With vdW-DF-cx, we obtain for the (010) surface of SnSi2CGe2 (space group Imm2) (7.7 Å film) a calculated band gap of 0.0 eV.
Calculations on the (11-20) surface of AlRhCo (space group P3m1) (5.4 Å thick layer) with revPBE yield a calculated band gap of 0.0 eV.
With PBEsol, we obtain for the (111) surface of Fe (space group Fm-3m) (5.9 Å thick layer) (remark: doubtful) a calculated band gap of 0.0 eV. In the lab, bulk Fe (phase not stated) shows a band gap of 0 eV (a metal, no gap).
With PBE0@PBE, we obtain for moganite (SiO2) a calculated band gap of 8.6 eV. Experimentally, SiO2 (amorphous, fused silica) has a band gap of 8.9 eV.
With HSE06, we obtain for the (100) surface of Pb6S5Se (space group C2/m) (12.8 Å thick layer) a calculated band gap of 1.7 eV.
Calculations on the (110) surface of 3C-AlN (4.6 Å thick layer) with HSE06@PBE yield a calculated band gap of 2.9 eV. As measured, bulk AlN (zinc blende, F-43m) has a band gap of 5.34 eV (indirect).
With PBE0@PBE, we obtain for the (11-20) surface of AlGa3As4 (space group P3m1) (4.1 Å thick layer) a calculated band gap of 3.2 eV. Experiment gives Ga0.75Al0.25As (alloy, F-43m) a band gap of 1.81 eV (film, 300 K, direct, reflectivity).
Calculations on I-AuBr (space group I41/amd) with GW (G₀W₀@PBEsol) yield a calculated band gap of 2.4 eV.
Calculations on B20 CrSi with PBE yield a calculated band gap of 0.0 eV. Measurements on it find a band gap of 0 eV (metallic, no gap).
With LDA, we obtain for the (001) surface of Li2Pt3B (space group P4332) (10.1 Å film) a calculated band gap of 0.0 eV. In experiments on bulk Li2Pt3B (P4332), the band gap is 0 eV (a metal, no gap).
With LDA, we obtain for a 2D sheet of α-TiCl3 (1-layer) a calculated band gap of 0.0 eV.
Calculations on Pt5La (space group P6/mmm) with r²SCAN+SOC yield a calculated band gap of 0.0 eV. In experiments on it, the band gap is 0 eV (CaCu5 type, a metal, no gap).
With PBE, we obtain for the (010) surface of W2NbSiGe5 (space group Cm) (7.0 Å thick layer) a calculated band gap of 0.0 eV.
With HSE06, we obtain for AlScO3 (space group R32) a calculated band gap of 6.3 eV.
With HSE06+D3(BJ), we obtain for the (10-10) surface of ZnGeN2 (space group R-3m) (4.3 Å thick layer) a calculated band gap of 0.0 eV. When bulk ZnGeN2 (Pna21) is measured, the band gap is 3.3 eV (approximate value).
Calculations on a 2D sheet of WMo3S4Se4 with HSE06@PBE yield a calculated band gap of 2.2 eV.